Calculated properties

## WPt₂ [Immm], +3% (001) biaxial strain, out-of-plane dimension fixed
PBEsol results
remark: without LO-TO splitting
top optical phonon: 178 cm-1

## RbBaHgSb [F4̄3m]
vdW-DF3-opt2 results
bulk modulus: 25 GPa

## ordered In₀.₅Al₀.₅S [C2/c]
MACE-MPA-0 (machine-learned potential) results
volume: 26.9 Å³/atom

## KBa₂SbO [P4/mmm]
r2SCAN results
remark: doubtful: two programs disagree under PBEsol
hole mass (harmonic mean over directions): 0.233 m_e

## SnB₂TiO₆ [R3̄], biaxial ε∥ = -1.6%, (112̄0) plane
PBEsol results
volume: 10.8 Å³/atom

## ZrCuSn [P6̄m2]
LDA results
density of states within about 0.2 eV of the Fermi level: 0.448 states/eV per atom

## cubic BaNbO₃
WC results
density of states within about 0.4 eV of the Fermi level: 0.253 states/eV per atom

## GaSb (gallium antimonide)
PBEsol results
remark: without LO-TO splitting
top optical phonon: 220 cm-1
experiment: highest zone-centre phonon = 226 cm⁻¹ (by Raman scattering, on a bulk sample)

## MgZn2Al2O6 [R3m]
r2SCAN results
hole mass (harmonic mean over directions): 1.215 m_e

## Al₂In₂GaN₅ [R3̄m]
PBEsol results
static permittivity: 37.7

## Cd5MgS4Te2 [P3m1]
HSE06 results
calculated band gap: 0.78 eV

## GdCo₂Ge₂ [I4/mmm]
MACE-MPA-0 (machine-learned potential) results
remark: not the ground state
volume: 16.2 Å³/atom